Simulation summary

[GGA-PBEsol] orthorhombic HgMgSeTe (space group Pmm2, no. 25) (remark: without LO-TO splitting): highest-frequency Γ mode without LO–TO splitting = 272 cm^-1
[optB88-vdW] trigonal GeSSe (space group P3m1, no. 156): modulus of rigidity (Hill average) = 19.63 GPa, isotropic Young's modulus in the Voigt–Reuss–Hill (VRH) scheme = 50.19 GPa, second-order elastic constant C11 = 116.6 GPa, second-order elastic constant C12 = 38.22 GPa, second-order elastic constant C13 = 17.28 GPa, second-order elastic constant C33 = 32.90 GPa
[LAK] orthorhombic Hf₃SiO₈ (space group Immm, no. 71): harmonic mean of the directional hole effective masses = 1.760 mₑ
[PBE+D3(BJ)] hexagonal MoNbSe₄ (space group P6̄m2, no. 187), external pressure of 6 GPa: relative change in volume ΔV/V_0 = -8.350 %
[r²SCAN] rhombohedral ScInGa₂O₆ (space group R3, no. 146): calculated E_g (direct) = 3.211 eV
[GGA-PBEsol] hexagonal WN (space group P6₃mc, no. 186): average volume per atom = 12 Å³/atom [experimental value: WN (P-6m2): volume 10.23 Å³/atom (diffraction)]
[GGA-PBEsol] monoclinic GaAl₅P₂Sb₄ (space group Cm, no. 8), +3% [010] uniaxial strain: average volume per atom = 26 Å³/atom
[GGA-PBE] tetragonal Li₂SrTa₂S₇ (space group I4/mmm, no. 139): average volume per atom = 21 Å³/atom